Computed values

Calculations on Al7N2P3As2 (Cm) (pressurized to 6 GPa) with GFN1-xTB (tight binding) yield a cell volume per atom of 17.0 Å^3/atom.
Calculations on Hf3Ti2WN6 (Pm) with HSEsol yield a calculated energy gap of 0.00 eV.
Calculations on BaLi2S2 (P-3m1) with HSE06@PBE yield a calculated smallest valence-to-conduction band gap at the same k-point of 4.052 eV.
Calculations on CdZnS2 (P-4m2) with LDA (VWN) yield a calculated smallest valence-to-conduction band gap at the same k-point of 1.097 eV.
With GGA-PBEsol, we obtain for AuAg2Cu2In7 (P2) (biaxially strained by -2% in the (001) plane) an electronic density of states near the Fermi level (within about 0.4 eV) of 0.351 states/eV per atom and an avg. in-plane stress (+ = tension) of -1.833 GPa.
Calculations on rhombohedral antimony with PBEsol+D3(BJ) (remark: doubtful) yield an electronic density of states near the Fermi level (within about 0.4 eV) of 0.226 states/eV per atom and a relative energy E_rel (reference: Pm-3m structure) of -34.10 meV/atom.
With GGA-PBE, we obtain for MgHgS2 (P-4m2) (on the lattice of CdHgS2) a K0 of 40 GPa.
With GGA-PBE, we obtain for Cd2SeTe (Pmc21) (remark: doubtful: it includes the strain energy of another functional's geometry) a formation energy per atom of -0.53 eV per atom.
With MACE-MPA-0 (machine-learned potential), we obtain for Ba2HfNbO6 (P4/mmm) a GH of 81.13 GPa, a VRH Young's modulus of 207.3 GPa, a c11 of 293.7 GPa, a c12 of 84.14 GPa, a c13 of 88.92 GPa and a c33 of 286.2 GPa.
With PET-OMat-S (machine-learned potential), we obtain for ScReC2 (P63/mmc) a K0 of 263 GPa.
With WC, we obtain for GaAl2As3 (P3m1) (+2.4% biaxial strain in the (0001) plane) a lowest zone-center optical phonon frequency (negative if imaginary) of 58.77 cm-1.
With PBE+D3(BJ), we obtain for NaCl-type indium monotelluride a calculated energy gap of 0.00 eV. Measurements on InTe (tetragonal TlSe-type, I4/mcm) find a band gap of 0.4 eV (77 K, scanning tunnelling spectroscopy).
Calculations on Mg4GeSnO8 (P2/m) (fixed Mg4HfSnO8 cell) with HSE06 yield a calculated energy gap of 4.25 eV.
Calculations on CrWN2 (P-62m) with GGA-PBEsol yield a spin polarization near EF of 31.32 % and a largest local spin magnetic moment μ_spin of 1.460 Bohr magnetons.
With GGA-PBE, we obtain for zinc sulfide (P63mc) (+1.5% strain applied along the [0001] axis) a calculated smallest valence-to-conduction band gap at the same k-point of 2.391 eV. Experimentally, unstrained ZnS (zincblende, F-43m) has a band gap of 3.7 eV (300 K).
Calculations on TiAl5 (P-3m1) with r²SCAN yield a K0 of 97 GPa.